[non-SCC DFTB (tight binding)] diamond (C), +1.5% strain applied along the [001] axis: mean atomic volume = 5.7 A^3/atom; vs experiment: unstrained C (Fd-3m): volume 5.67 Å³/atom (diffraction)
[BLYP] Ti₂PbSrO₆ in I-42m (remark: doubtful): electron effective mass = 0.66 m₀